Calculated properties

Mo3WSi8 (#71) by SevenNet-l3i5 (machine-learned potential) => formation energy -0.48 eV per atom
ZrN (#194) by PET-MAD-S 1.6 (machine-learned potential) => formation energy -1.63 eV per atom; vs measured: ZrN (Fm-3m): formation enthalpy -365.5 kJ/mol (298 K)
HfWO5 (#26) by WC (remark: doubtful: it includes the strain energy of another functional's geometry) => formation energy -2.65 eV per atom
W4As4I3Br (Pm) by DFT (LDA) (remark: doubtful: it includes the strain energy of another functional's geometry) => formation energy 0.02 eV per atom
Hf3ZrSe8 (#10), sheet, 1 layer thick by PET-OMAD-S+D3(BJ) (machine-learned potential) => formation energy -1.13 eV per atom
SnGeSb4Te8, sheet by DFT (r2SCAN) (remark: doubtful: it includes the strain energy of another functional's geometry) => formation energy -0.11 eV per atom
Hf3NiSi4 (Pm) by DFT-PBEsol => formation energy -0.64 eV per atom
Ru3Rh2Al5 (#12) by DFT-PBE (remark: doubtful: it includes the strain energy of another functional's geometry) => formation energy -0.82 eV per atom
Sn2Si3Ge11 (Pm) by SevenNet-l3i5 (machine-learned potential) => formation energy 0.06 eV per atom
PdPtGeSi (#31) by DFT-PBEsol => formation energy -0.60 eV per atom
HfZrN2 (#123) by DFT-PBEsol => formation energy -1.97 eV per atom
GaAlTe2 (#156) by PBE+D3 (remark: doubtful: it includes the strain energy of another functional's geometry) => formation energy -0.37 eV per atom
Ta4WC5 (I4/m) by PET-OMAD-S (machine-learned potential) => formation energy -0.51 eV per atom
IrIn2 (Fddd) by DFT (LDA) (remark: doubtful: it includes the strain energy of another functional's geometry) => formation energy -0.17 eV per atom
HfTiSe4 (Pc) by DFT (r2SCAN) (remark: doubtful: it includes the strain energy of another functional's geometry) => formation energy -1.23 eV per atom
InAlCTe (R3m) by revTPSS (remark: doubtful: it includes the strain energy of another functional's geometry) => formation energy 0.23 eV per atom
Mg4SSeTe2 (#6) by DFT-PBEsol => formation energy -1.05 eV per atom
Pb2Ge2Se3Te3 (#8) by DFT-PBEsol (remark: doubtful: it includes the strain energy of another functional's geometry) => formation energy -0.15 eV per atom
SnGe2O6 (C2/c) by PBE+D3(BJ) (remark: doubtful: it includes the strain energy of another functional's geometry) => formation energy -1.48 eV per atom
Mg2Cd6S3Se5 (#8) by DFT (LDA) => formation energy -0.77 eV per atom
SnSiO4 (#65) by DFT-PBEsol => formation energy -2.17 eV per atom
GaScAl2O6 (#146) by DFT-PBE (remark: doubtful: it includes the strain energy of another functional's geometry) => formation energy -2.80 eV per atom
TaNO (C2/m) by DFT-PBEsol => formation energy -2.00 eV per atom
rutile GeO2 (#136) by DFT (LDA) (remark: doubtful: it includes the strain energy of another functional's geometry) => formation energy -2.04 eV per atom; vs measured: formation enthalpy -580.1 kJ/mol (298.15 K)
ZrCl4 (#13) by r2SCAN+D3(BJ) => formation energy -2.14 eV per atom; vs measured: formation enthalpy -231.9 kcal/mol (298 K)
Hf3C2N (#71) by PET-OMAD-S (machine-learned potential) => formation energy -1.40 eV per atom
Hf2Ti2NbC5 (#44) by DFT (LDA) (remark: doubtful: it includes the strain energy of another functional's geometry) => formation energy -0.92 eV per atom
SrMgO4 (#14) by DFT-PBEsol => formation energy -1.86 eV per atom
epsilon-Cu3Sn (#59) by DFT (LDA) => formation energy -0.01 eV per atom; vs measured: formation enthalpy -32.8 kJ/mol (orthorhombic Cu3Ti type)
Al2PSb (#156) by MACE-MPA-0+D3(BJ) (machine-learned potential) => formation energy -0.26 eV per atom
Cd2Zn2SiGeS8 (#12) by RPBE+D3 => formation energy -0.51 eV per atom
SrMgO2 (#62) by DFT (r2SCAN) (remark: doubtful: it includes the strain energy of another functional's geometry) => formation energy -2.87 eV per atom